First-principles data

Within PBEsol, Si8C2SnGe5 [Fmm2] is found to have a V/N of 18.7 A^3/atom.

Ga4Al3Sb2As5 [Imm2] was studied in TASK, where its calculated band-gap energy equals 1.27 eV.

MgZnSiAl2 [I4mm] (ε_[110] = +2%, uniaxial) was studied in r2SCAN, where its lattice parameter a equals 4.048 Å, its lattice constant c equals 10.81 Å, its theoretical density equals 3.222 g/cm3, its mean nearest-neighbour distance equals 2.543 Å, its smallest first-neighbour distance of magnesium equals 2.993 Å and its maximum distance from Mg to its first-shell neighbors equals 3.513 Å.

MnCoGe [P-62m] was studied in PET-OMat-S (machine-learned potential), where its heat of formation equals -0.22 eV/atom.

Pd3Hg4 [Immm] was studied in PBEsol, where its V/N equals 17.8 A^3/atom.

RuCoSi [P4/nmm] was studied in r2SCAN-L, where its density of states within about 0.2 eV of the Fermi energy equals 0.898 states/eV per atom, its degree of spin polarisation around E_F equals 18.69 % and its maximum local spin moment equals 0.626 μ_B.

La3Cu4Sn4 [I-43m] (fixed La3Cu4Ga4 cell) was studied in r2SCAN, where its density of states within about 0.4 eV of the Fermi energy equals 0.542 states/eV per atom.

C2H6Cl2STe [P21] was studied in HSE06+D3, where its calculated band-gap energy equals 3.33 eV.

Within PBEsol, TiRh5Ni2 [I4/mmm] is found to have a density of states within about 0.2 eV of the Fermi energy of 1.302 states/eV per atom.

Within PBEsol, RhCuAl6 [P-6m2] is found to have a heat of formation of -0.28 eV/atom.

BaAu2Si [P63/mmc] was studied in r2SCAN, where its V/N equals 24.7 A^3/atom.

Rb2CuPo2 [Ibam] was studied in LDA, where its density of states within about 0.2 eV of the Fermi energy equals 0.905 states/eV per atom.

Within HSE06+D3, Ga8TeSe4S3 [P3m1] (at 2 GPa) is found to have a calculated minimum direct band gap of 1.160 eV.

CsPbCO3H [P-6m2] (at p = 4.5 GPa) was studied in HSE06@PBE, where its calculated minimum direct band gap equals 1.613 eV.

Within r2SCAN, K2LiAg3V2O8 [P-4] (-1% (001) biaxial strain) is found to have a V/N of 14.7 A^3/atom.

Ni6Ag2Sn4BiSb [P1] was studied in PBEsol+DMFT, where its maximum PM-phase persistent d-shell moment equals 0.052 μ_B, its max. d-shell μ_inst equals 0.961 μ_B and its quasiparticle mass enhancement 1/Z equals 1.212.

Zn7CuO8 [P4/mmm] (+2% biaxial strain parallel to (110), zero out-of-plane strain) was studied in r2SCAN, where its density of states within about 0.4 eV of the Fermi energy equals 0.075 states/eV per atom, its degree of spin polarisation around E_F equals -81.62 %, its maximum local spin moment equals 0.641 μ_B and its mean in-plane normal stress in the tension-positive convention equals 8.076 GPa.

SnGeSe2 [Imma] was studied in PBEsol, where its total-energy difference E − E(ordered R-3m) equals 14.50 meV per atom.

MgHg2Zn2Te5 [C222] was studied in r2SCAN, where its V/N equals 32.3 A^3/atom.

In experiments on unstrained Sr2In2O5 (Ima2), the volume is 15.46 Å³/atom (diffraction). brownmillerite Sr2In2O5 (ε_[010] = -1%, uniaxial) was studied in SevenNet-0 (machine-learned potential), where its V/N equals 16.1 A^3/atom.

ScSbTe3 [Cmc21] was studied in HSE06+D3(BJ), where its calculated band-gap energy equals 1.07 eV.

TiRhCoGa [F-43m] was studied in LDA (remark: not the ground state), where its density of states within about 0.2 eV of the Fermi energy equals 0.847 states/eV per atom, its ⟨v_F⟩ equals 2.322 10⁵ m/s, its degree of spin polarisation around E_F equals 17.75 % and its maximum local spin moment equals 0.421 μ_B.

Mg3MoO6 [C2/m] was studied in HSE06, where its theoretical density equals 4.168 g/cm3, its mean nearest-neighbour distance equals 1.927 Å, its lattice parameter a equals 9.204 Å, its lattice constant b equals 5.404 Å, its lattice constant c equals 5.025 Å and its β angle of the conventional unit cell equals 122.4 degrees.

Experimentally, SiO2 (phase not stated) has a band gap of 9.0 eV (300 K). Within GW (G0W0 from r2SCAN), seifertite (silicon(IV) oxide) is found to have a calculated band-gap energy of 9.09 eV.

Within MACE-MPA-0 (machine-learned potential), WCuAl [Imma] is found to have a Hill-averaged shear modulus G_H of 94.03 GPa, a polycrystalline Young's modulus (Hill) of 246.4 GPa, a Hill-averaged Poisson ratio of 0.310, a polycrystalline P-wave velocity of 5.525 km/s, a transverse wave speed c_T in a polycrystalline solid of 2.899 km/s and a Debye temperature from elastic constants of 404.7 K.

Sn2SiGe5C2 [Cm] (-1% biaxial strain in the (001) plane) was studied in r2SCAN, where its lattice parameter a equals 12.39 Å, its lattice constant b equals 3.736 Å, its lattice constant c equals 9.495 Å, its theoretical density equals 5.601 g/cm3, its mean nearest-neighbour distance equals 2.202 Å and its smallest first-neighbour distance of tin equals 2.240 Å.

AuTlI4 [C2/m] was studied in r2SCAN+rVV10, where its heat of formation equals -0.54 eV/atom.

Na2SrSe2 [P-3m1] was studied in GLLB-SC, where its calculated band-gap energy equals 4.97 eV.

Within SevenNet-l3i5 (machine-learned potential), Mn4N3 [I4/mmm] (remark: without LO-TO splitting) is found to have a maximum zone-center phonon frequency (no LO-TO splitting) of 447 cm⁻¹.

In experiments on Ga2O3 (C2/m), the formation enthalpy is -1083.5 kJ/mol (298 K). CaIrO3-type gallia was studied in SevenNet-0 (machine-learned potential), where its heat of formation equals -1.63 eV/atom.

LiYO2 [P4/nmm] (fixed LiBiO2 cell) was studied in HSE06+D3, where its calculated minimum direct band gap equals 3.325 eV and its median ħω of optical transitions equals 9.968 eV.

ScIn2S4 [Imma] was studied in PBEsol, where its density of states within about 0.4 eV of the Fermi energy equals 0.395 states/eV per atom.